SnCuPd₂ (P4/mmm, tetragonal), at 2 GPa by DFT (PBEsol) => V/N 14.9 Å^3/atom
Ta6W5Co (Immm) by DFT (PBEsol) => average DOS within approximately ±0.4 eV of the Fermi level 0.643 states/eV per atom, Hill-averaged shear modulus GH 105.9 GPa, polycrystalline Young's modulus (Hill) 279.5 GPa, Poisson's ratio from the Hill-averaged bulk and shear moduli 0.319, aggregate compressional wave velocity VP 4.746 km s⁻¹, polycrystalline transverse sound velocity 2.446 km s⁻¹
TiZrK₂O₆ (Cm, monoclinic), -0.8% uniaxial deformation along [100] by DFT (PBEsol) => computed minimum direct energy gap 2.486 eV
CuLiPb₂S₂F₂ (P4̄m2, tetragonal), under biaxial strain of -3.6% in the (001) plane by HSE06 hybrid DFT => εzz (z normal to the (001) plane) 3.813 %
HfFePd6 (P4/mmm), -2.4% biaxial strain in the (001) plane by r²SCAN+rVV10 => V/N 14.6 Å^3/atom
Al₂HgTe₄ (P4̄2m, tetragonal) by DFT (PBEsol) => ΔEf -0.33 eV/atom
AlIrU (P6̄2m, hexagonal) by DFT-LDA => magnetic moment per atom 0.46 μ_B/atom; vs experiment: net moment = 0.32 μB/atom (at a low temperature, by magnetisation measurements, on a single crystal)
BaSr5Au4Zn4As8 (C2/m), at 0.5 GPa by r2SCAN meta-GGA => unit-cell edge length a 32.54 Å, b 4.409 Å, lattice constant c 7.642 Å, mass density 6.930 g/cm3, average nearest-neighbor distance ⟨dNN⟩ 2.732 Å, shortest Au nearest-neighbour distance 2.519 Å
Au2CdGeTe4 (Amm2) by PBEsol+D3(BJ) => average DOS within approximately ±0.2 eV of the Fermi level 0.452 states/eV per atom
AlNi₂ (I4/mmm, tetragonal) by LAK => V/N 11.7 Å^3/atom
C₄F₆ (R3̄m, rhombohedral) by OFR2 (remark: doubtful: it includes the strain energy of another functional's geometry) => ΔEf -1.01 eV/atom
PdPt2NiGe2 (P3m1), at 4.5 GPa by HSE06 hybrid DFT => average DOS within approximately ±0.2 eV of the Fermi level 0.256 states/eV per atom
C₂H₄N₄ (P2₁/c, monoclinic), at 1.5 GPa by rVV10 (remark: doubtful) => hole conductivity effective mass (directional harmonic mean) 5.649 mₑ
Pt₅S (C2/m, monoclinic) by HISS => V/N 15.3 Å^3/atom
MnNa₂TeO₆ (R3, rhombohedral), ↑↓↑↓ spin stacking of (101̄1) planes by HSE06 hybrid DFT => magnetic moment per atom 0.00 μ_B/atom
NiPt₆Ru (P4/mmm, tetragonal) by DFT (PBEsol) => polycrystalline transverse sound velocity 2.320 km s⁻¹, θD from the mean sound velocity 319.5 K
Nb₅Ta₃ (R32, rhombohedral) by MACE-MPA-0 (machine-learned potential) => ΔEf 0.05 eV/atom
NiO (Fm-3m) by rigid-ion Morse (force field) (remark: not the ground state; without LO-TO splitting) => highest Γ-point phonon frequency 356 cm-1; vs experiment: highest zone-centre phonon = 399 cm⁻¹ (at room temperature, by infrared reflectivity, on a single crystal)
Nb₁₁Ta (Immm, orthorhombic) by GFN1-xTB (tight binding) => V/N 18.8 Å^3/atom
TiHfC (P4/nmm, tetragonal) by PET-MAD-S 1.6 (machine-learned potential) => compression modulus 180 GPa
Cd₃Zn₂S₃Se₂ (R3m, rhombohedral) by SOGGA (remark: doubtful: it includes the strain energy of another functional's geometry) => ΔEf -0.56 eV/atom
Ge6SSe4Te (Cm) by HSE06 hybrid DFT => computed minimum direct energy gap 0.662 eV
ZrMgO₃ (R3̄, rhombohedral) by HSE06 hybrid DFT => V/N 11.6 Å^3/atom
Li₆PO₅Br (F4̄3m, cubic), under biaxial strain of +0.5% in the (001) plane by HSE06 hybrid DFT => computed minimum direct energy gap 7.058 eV, E_strain 0.117 meV/atom, average in-plane stress (tensile positive) 0.594 GPa